DFT results

Q: What does r2SCAN give for Ti substituting for Sc in B2 ScAg in Pm-3m (1 in 16)?
A: The lattice constant a is 3.409 Å, the mean distance from the doped site to its 8 nearest neighbours is 2.869 Å and the change in volume per atom is -0.832 %.

Q: What does PBE give for Au2PbP2 in Cmcm?
A: The lattice constant a is 3.306 Å, the lattice constant b is 11.55 Å and the lattice constant c is 11.34 Å.
When Au2PbP2 (Cmcm) is measured, a = 3.236, b = 11.371, c = 11.218 Å (diffraction, on the paper's own axes).

Task: estimate the r2SCAN result for a gallium-for-zinc substitution (next to 4 S) in CdZnSSe in R3m (substitution level 1/8).
Answer: lattice constant a 4.077 Å, lattice constant c 40.44 Å, mean distance from the doped site to its 4 nearest neighbours 2.474 Å and change in volume per atom 1.282 %

Task: estimate the PBEsol result for a lead-for-indium substitution in Ba3In2O5F2 in I4/mmm (substitution level 1/4).
Answer: lattice constant a 4.246 Å, lattice constant c 22.74 Å, mean distance from the doped site to its 5 nearest neighbours 2.202 Å and change in volume per atom 3.783 %

Task: estimate the PBE+D3(BJ) result for PtS2 in P-3m1.
Answer: lattice constant a 3.584 Å, lattice constant c 4.644 Å, density 8.333 g/cm³, mean distance to the nearest neighbour 2.396 Å and mean spacing of the layers 4.644 Å
In the lab, it shows a = 3.54, c = 5.02 Å (CdI2 type (C6)) and a density of 7.66 g/cm³ (hexagonal, powder).

Q: What does LDA give for ZrTi3O8 in Cmmm?
A: The lattice constant a is 6.494 Å, the lattice constant b is 6.549 Å, the lattice constant c is 6.003 Å, the density is 4.720 g/cm³, the mean distance to the nearest neighbour is 1.945 Å and the shortest distance between two atoms is 1.918 Å.

Q: What does r2SCAN give for C substituting for N (site 4 of 6) in InAl5N6 in P3m1 (1 in 24)?
A: The lattice constant a is 3.172 Å, the lattice constant c is 15.53 Å, the mean distance from the doped site to its 4 nearest neighbours is 1.952 Å and the change in volume per atom is 0.673 %.

Q: What does r2SCAN give for a germanium-for-titanium substitution in titania (TiO2) in Fd-3m (substitution level 1/8)?
A: The lattice constant a is 8.310 Å, the mean distance from the doped site to its 4 nearest neighbours is 1.738 Å and the change in volume per atom is -1.791 %.

Task: estimate the PBE result for an arsenic-for-tellurium substitution (site 3 of 3) in CdZnSeTe in P3m1 (substitution level 1/9).
Answer: lattice constant a 4.322 Å, lattice constant c 21.67 Å, mean distance from the doped site to its 4 nearest neighbours 2.483 Å and change in volume per atom -1.596 %

Task: estimate the r2SCAN result for CdHgSeTe in P3m1.
Answer: lattice constant a 4.505 Å and lattice constant c 7.363 Å

Q: What does PBEsol give for BaIn2SiGe in I4mm?
A: The lattice constant a is 4.594 Å, the lattice constant c is 12.00 Å, the density is 6.131 g/cm³, the mean distance to the nearest neighbour is 2.867 Å and the shortest distance between two atoms is 2.605 Å.

Q: What does PBEsol give for a sheet of Ge4P2BrCl?
A: The lattice constant a is 3.701 Å, the lattice constant b is 4.430 Å and the height between the outermost atoms is 8.323 Å.

Task: estimate the PBE result for an antimony-for-silicon substitution (site 2 of 4) in SnSi4C5 in R3m (substitution level 1/12).
Answer: lattice constant a 3.240 Å, lattice constant c 39.66 Å, mean distance from the doped site to its 4 nearest neighbours 2.181 Å and change in volume per atom 3.221 %

Task: estimate the PBE result for Mn3Co3AsP2 in P-62m.
Answer: lattice constant a 5.911 Å, lattice constant c 3.532 Å, density 7.435 g/cm³, mean distance to the nearest neighbour 2.306 Å and mean distance from P to its 3 nearest neighbours 2.199 Å

Q: What does PBE give for GeSc2Se2Te2 in Pmm2?
A: The lattice constant a is 5.670 Å, the lattice constant b is 5.749 Å, the lattice constant c is 11.54 Å, the density is 5.084 g/cm³, the mean distance to the nearest neighbour is 2.763 Å and the mean distance from Sc to its 6 nearest neighbours is 2.839 Å.

Q: What does PBEsol give for Ga substituting for Pb (6-fold site) in Pb3O4 in P42/mbc (1 in 12)?
A: The lattice constant a is 8.692 Å, the lattice constant c is 6.566 Å, the mean distance from the doped site to its 6 nearest neighbours is 2.034 Å and the change in volume per atom is -4.573 %.

Q: What does PBEsol give for zinc blende SiGe?
A: The lattice constant a is 5.540 Å.

Task: estimate the rev-vdW-DF2 result for NbWMo2S8 in Pmm2.
Answer: lattice constant a 3.212 Å, lattice constant b 12.18 Å and lattice constant c 5.565 Å

Task: estimate the PBE result for SnSi3O8 in P2/m.
Answer: lattice constant a 4.352 Å, lattice constant b 2.830 Å, lattice constant c 8.853 Å, density 5.040 g/cm³, mean distance to the nearest neighbour 1.829 Å and β of the conventional cell 90.35 °

Task: estimate the PBEsol result for B2 ruthenium aluminide in Pm-3m.
Answer: lattice constant a 2.976 Å, density 8.066 g/cm³, mean distance to the nearest neighbour 2.577 Å and shortest distance between two atoms 2.577 Å
As measured, it has a = 2.992 Å (diffraction) and a density of 7.95 g/cm³ (B2).

Q: What does PBEsol give for a fluorine-for-oxygen substitution in 2H-silver aluminum oxide (substitution level 1/16)?
A: The lattice constant a is 2.878 Å, the lattice constant c is 12.45 Å, the mean distance from the doped site to its 4 nearest neighbours is 2.090 Å and the change in volume per atom is 1.928 %.

Q: What does r2SCAN give for a bromine-for-sulfur substitution (site 1 of 3) in Sn4Se5S3 in Cm (substitution level 1/6)?
A: The lattice constant a is 13.26 Å, the lattice constant b is 7.599 Å, the lattice constant c is 7.692 Å, the mean distance from the doped site to its 3 nearest neighbours is 2.905 Å and the change in volume per atom is 1.323 %.

Task: estimate the PBEsol result for an aluminum-for-silicon substitution in zinc metasilicate (ZnSiO3) in R32 (substitution level 1/8).
Answer: lattice constant a 4.914 Å, lattice constant c 12.83 Å, mean distance from the doped site to its 6 nearest neighbours 1.919 Å and change in volume per atom 0.721 %

Task: estimate the PBE result for a tin-for-aluminum substitution in SbNi2AlO6 in R3 (substitution level 1/4).
Answer: lattice constant a 5.154 Å, lattice constant c 13.85 Å, mean distance from the doped site to its 6 nearest neighbours 2.098 Å and change in volume per atom 3.676 %